Simulation summary

Co3PdSi4 (R3, no. 146), neutral silicon vacancy (V_Si) (next to 6 Co, 1 Pd and 6 Si), 32-atom supercell, referenced to the pure elements / GGA-PBEsol / E_f 1.4 eV
3C-germanium carbide / PET-OMat-S (machine-learned potential) / ΔH_mix from the Fd-3m end members C and Ge 366.0 meV/atom
MnGaGe (P4/nmm, no. 129), (1 0 0) slab, 7.9 Å thick layer / GGA-PBE (remark: doubtful) / near-EF spin polarization -12.03 %
HfZrSi2O8 (Pm, no. 6) / GGA-PBE / cell parameter a 5.436 Å / b 3.634 Å / c-axis lattice parameter 6.891 Å
GeC3 (P-4m2, no. 115) / LDA / calculated energy band gap 1.5 eV
Zr4CN3 (C2/m, no. 12) / GGA-PBEsol / atomic volume 12 Å³ per atom
InBAlAs3 (Imm2, no. 44), neutral interstitial aluminum (Al_i), 30-atom supercell, referenced to the pure elements / MACE-MPA-0 (machine-learned potential) / E_f 1.1 eV
hcp Co (P63/mmc) / r²SCAN / net magnetization 1.7 μ_B/atom [experimental value: saturation moment per atom = 1.72 μB (single crystal, Magnetization curves down to 2.4 K)]
HfTeH2 (P4/mmm) / GGA-PBE / DOS near EF (about ±0.4 eV) 0.378 states/eV per atom
SnSi5 (P21/m, no. 11) / GFN1-xTB (tight binding) / G_VRH 38.94 GPa / E_Hill 100.9 GPa / Γ-point frequency of the computational cell's topmost phonon branch 488.5 cm-1 / Poisson's ratio (Voigt–Reuss–Hill average) 0.296 / Vickers hardness (empirical model) 5.880 GPa / isotropic aggregate VP 6.614 km/s
Ge2SiC (P3m1, no. 156), (11-20) slab, 5.2 Å thick layer / PET-MAD-S 1.6 (machine-learned potential) / γ_surf 0.9 J/m2
wurtzite-derived Zn3MoN4 / rev-vdW-DF2 / hole effective mass mh* harmonically averaged over directions 1.506 m₀